First-principles data

When Fe6 Mn1 Pt1 (Cmmm) (pressure: 3 GPa) is calculated with PET-OMat-S (machine-learned potential), the average volume per atom is 11.9 Å^3/atom.
We ran PBE+D3(BJ) on 2H-SnS₂ and found that its static relative permittivity is 15.4. Experiment gives SnS2 (P-3m1) a static permittivity of 6.2 (along c).
When PbTiO3 (Pm-3m) (on the lattice of PbHfO3) is calculated with DFT-PBE, the isotropic Poisson ratio (VRH) is 0.240, the v_L (polycrystal) is 4.777 km/s, the transverse sound velocity v_t of the polycrystalline aggregate is 2.793 km/s and the Debye temperature Θ_D from the average sound velocity is 379.6 K. Experiment gives unstrained PbTiO3 (phase not stated) a Poisson's ratio of 0.2 (approximate, ceramic with PbTiO3 main phase). Experiment gives unstrained PbTiO3 (P4mm) a Debye temperature of 337 K (polycrystal, calorimetric, specific heat).
We ran DFT-PBE on ZnIn6GeN8 (P3m1) (+2.25% shear strain between [1-100] and [0001]) and found that its strain energy is 1.215 meV atom⁻¹ and its shear stress τ is 1.155 GPa.
We ran DFT-r2SCAN on Ga1 In1 Te2 (I4/mcm) ((001)-plane biaxial strain: +1.2%) and found that its minimum optical phonon frequency ω_min at the Γ point (imaginary modes negative) is -36.33 cm⁻¹.
We ran DFT (LDA) on F4 Li1 Sb1 (R3̄m) and found that its computed lowest direct band-gap energy E_dir is 3.473 eV.
When Bi3 Ge1 In1 Te7 (P3m1) is calculated with rVV10, the formation energy from the elements is -0.20 eV atom⁻¹.
We ran DFT-r2SCAN on C1 Hf3 N3 Ti1 (P4mm) and found that its lattice constant a is 3.179 Å, its c is 8.966 Å, its mass density is 11.68 g cm⁻³, its average nearest-neighbor distance ⟨d_NN⟩ is 2.181 Å, its minimum first-shell coordination distance d_min of C is 2.152 Å and its first-shell C bond distance (max.) is 2.249 Å.
When Mo3Ni (Pm-3m) (on the lattice of Fe3Ni) is calculated with PW91, the net spin moment is 0.00 μB per atom.
When Co1 Mo1 W2 (Fm3̄m) (under uniaxial strain of +0.8% in the [111] direction) is calculated with EAM (force field), the strain energy is 0.925 meV atom⁻¹ and the σ_uniaxial (tensile > 0) is 2.440 GPa.
We ran rev-vdW-DF2 on CdPbO2 (P4mm) and found that its average volume per atom is 17.8 Å^3/atom.
When Hf3 Si8 Ti1 (C222) is calculated with DFT-PBE, the first-shell Hf bond distance (max.) is 3.315 Å.
We ran SevenNet-l3i5+D3(BJ) (machine-learned potential) on Hg1 Mg1 S2 (P3m1) and found that its minimum optical phonon frequency ω_min at the Γ point (imaginary modes negative) is 47.83 cm⁻¹.
When O4 Ta1 V1 (Cmmm) (FM ordering) is calculated with DFT-PBE, the lattice constant a is 6.617 Å, the lattice parameter b is 6.742 Å, the c is 3.036 Å, the mass density is 7.256 g cm⁻³ and the average nearest-neighbor distance ⟨d_NN⟩ is 2.003 Å.
We ran DFT-PBEsol on a nanosheet of Mo1 S4 V1 (lattice fixed to that of NbMoS₄) and found that its near-Fermi-level density of states (DOS, window half-width ≈ 0.2 eV) is 0.484 states/eV per atom.
When Ba2 S3 Zn1 (Pnma) is calculated with DFT-PBE, the computed band gap is 2.02 eV. In the lab, it shows a band gap of 3.18 eV (powder, optical absorption spectrum).
We ran DFT-PBEsol on half-Heusler MnPtSb and found that its formation energy from the elements is -0.30 eV atom⁻¹.
We ran PET-OMat-S (machine-learned potential) on C4 Nb1 Ta1 V2 (C2/m) and found that its K_0 is 281 GPa.
We ran SevenNet-l3i5 (machine-learned potential) on Nb1 O10 Zr4 (Immm) and found that its average volume per atom is 11.3 Å^3/atom.
When a nanosheet of Hf1 Se4 V1 (lattice fixed to that of HfVS₄) is calculated with DFT-PBEsol, the net spin moment is 0.16 μB per atom.
When AsNbO4 (P-1) is calculated with DFT-r2SCAN, the average volume per atom is 13.8 Å^3/atom.
We ran DFT-PBEsol on Co1 Cu1 Ni1 (I4mm) (under uniaxial strain of -1% in the [110] direction) and found that its near-Fermi-level density of states (DOS, window half-width ≈ 0.2 eV) is 0.866 states/eV per atom, its average Fermi velocity is 3.285 10⁵ m/s, its spin polarization near E_F is -63.00 %, its maximum site-projected spin moment is 1.663 μB, its strain energy is 0.503 meV atom⁻¹ and its σ_uniaxial (tensile > 0) is -1.484 GPa.
When O5 Ta1 V1 (Pm) is calculated with DFT-PBE, the computed lowest direct band-gap energy E_dir is 1.445 eV.
When Ge2 Ni1 Pt2 (Amm2) is calculated with PET-OMAD-S (machine-learned potential), the average volume per atom is 14.9 Å^3/atom.